formula; symmetry; case; theory; remark; result; observed
Al3InSb4; Cm; -; HSE06 hybrid DFT; -; calculated lowest direct bandgap 1.640 eV; -
Ga3Ir3TiHf2Mg3; Imm2; under biaxial strain of +3.6% in the (001) plane; HISS; -; calculated lowest direct bandgap 1.698 eV; -
AlGa2InAs4; Pmm2; under biaxial strain of +1.6% in the (001) plane; r2SCANh; -; calculated lowest direct bandgap 1.266 eV; -
Ag2BaSiS2Te2; C2; under biaxial strain of +0.8% in the (001) plane; r2SCAN meta-GGA; -; calculated lowest direct bandgap 1.103 eV; -
Y2GaInN4; R3m; uniaxially strained by +1.2% along [11-20]; DD-r2SCANH; -; calculated lowest direct bandgap 1.902 eV; -
PtCs2F4Cl2; I4/mmm; uniaxially strained by -1% along [001]; MN12-SX; -; calculated lowest direct bandgap 3.805 eV; -
Al4GaPSb4; R3m; +3% (0001) biaxial strain, out-of-plane dimension fixed; r2SCAN+SOC; -; calculated lowest direct bandgap 0.179 eV; -
GeSi3; P-4m2; -; r2SCAN-L; -; calculated lowest direct bandgap 0.857 eV; -
Bi2OS2; P4/nmm; +3% (001) biaxial strain, out-of-plane dimension fixed; mBEEF; -; calculated lowest direct bandgap 1.122 eV; unstrained Bi2OS2 (tetragonal layered, CeOBiS2 type, P4/nmm): band gap 0.99 eV (powder, diffuse reflectance)
Zn2Mg2BeTe5; R3m; uniaxially strained by -1.2% along [1-100]; HSE06 hybrid DFT; -; calculated lowest direct bandgap 2.626 eV; -
AgF2H; P63/mmc; -; HLE17; -; calculated lowest direct bandgap 3.944 eV; -
LaTaO4; Cmc21; -; DFT (PBEsol); -; calculated lowest direct bandgap 3.396 eV; -
AlScO3; R-3; in the GaAlO3 lattice; DFT (PBEsol); -; calculated lowest direct bandgap 4.819 eV; -
GaSb; -; -; M06-SX; -; calculated lowest direct bandgap 1.051 eV; band gap 0.73 eV (298 K)
IrLaH6; R-3m; under biaxial strain of -2.4% in the (11-20) plane; HSE06 hybrid DFT; -; calculated lowest direct bandgap 3.867 eV; -
SnHgCuAgTe4; I-4; 8 GPa; HSE06 hybrid DFT; -; calculated lowest direct bandgap 0.555 eV; -
HfCaN2; R-3m; -; DFT (PBEsol); -; calculated lowest direct bandgap 1.204 eV; -
B4 MgSe; -; -; DFT-LDA; -; calculated lowest direct bandgap 2.561 eV; MgSe (zinc blende, F-43m): band gap 4.05 eV (300 K)
Ga3VO7; R3m; +1% biaxial strain in the (11-20) plane; mTASK; -; calculated lowest direct bandgap 4.280 eV; -
BeSnSb2; I-42d; -; sX-LDA; -; calculated lowest direct bandgap 0.593 eV; -
H2HgF4; C2/m; 6 GPa; PBE0; -; calculated lowest direct bandgap 5.309 eV; -
LaCuHfS4; Imma; -; HSE06 hybrid DFT; -; calculated lowest direct bandgap 1.250 eV; -
HgZn3Mg4As4; P1; -; HSE06 hybrid DFT; -; "calculated lowest direct bandgap 0.872 eV; harmonic mean of the directional hole effective masses 0.172 m0"; -
CoSbS4; C2/m; -; r2SCAN+rVV10; -; calculated lowest direct bandgap 1.190 eV; -
InYOSe2; P4/nmm; -; DFT (PBEsol); -; calculated lowest direct bandgap 0.732 eV; -
ZrHfGe2O8; I-4m2; -; ωB97X; -; calculated lowest direct bandgap 11.53 eV; -
hexagonal-diamond Ge; P63/mmc; -; HSE06 hybrid DFT; -; calculated lowest direct bandgap 0.444 eV; -
Cd4Hg2Se2TeS3; C2; at 2 GPa; AK13; -; calculated lowest direct bandgap 1.496 eV; -
SnGe5S2Te4; Cm; -; TASK; -; calculated lowest direct bandgap 0.859 eV; -
Lu2MgGeO6; R3; under biaxial strain of +1.2% in the (0001) plane; revPBE0; -; calculated lowest direct bandgap 6.631 eV; -
α-SnS; -; under biaxial strain of +1% in the (100) plane; GW (G0W0@HSE06); doubtful: the result may owe much to the strain of another method's geometry; calculated lowest direct bandgap 1.866 eV; unstrained SnS (orthorhombic, Pnma): smallest direct gap 1.3 eV (approximate)
ScAcK2Se4; P2/m; in the K2AcYSe4 lattice; HSE06 hybrid DFT; -; calculated lowest direct bandgap 2.751 eV; -